Calculated properties

| Compound | Space group | Case | experimental value | Functional | Result |
|---|---|---|---|---|---|
| Au | Fm-3m | - | a = 4.078 Å (fcc, 298 K), density = 19280 kg/m³ (bulk) | GGA-PBEsol | unit-cell parameter a 4.082 angstrom; mass density 19.24 g cm⁻³; nearest-neighbor distance averaged over all atoms 2.886 angstrom |
| AgYOS | I-4m2 | at p = 4 GPa | - | GGA-PBE | unit-cell parameter a 5.162 angstrom; cell parameter along the c axis 10.51 angstrom; mass density 5.807 g cm⁻³; nearest-neighbor distance averaged over all atoms 2.464 angstrom; minimum first-shell coordination distance d_min of S 2.581 angstrom; maximum distance from S to its first-shell neighbors 2.640 angstrom |
| GeSi3O8 | R3m | - | - | GGA-PBEsol | unit-cell parameter a 5.373 angstrom; cell parameter along the c axis 26.42 angstrom; mass density 2.149 g cm⁻³; nearest-neighbor distance averaged over all atoms 1.626 angstrom |
| ruthenium nickel cadmium boride (Ru2Ni2Cd3B2) | P4/mmm | - | - | GGA-PBE | unit-cell parameter a 9.066 angstrom; cell parameter along the c axis 2.904 angstrom |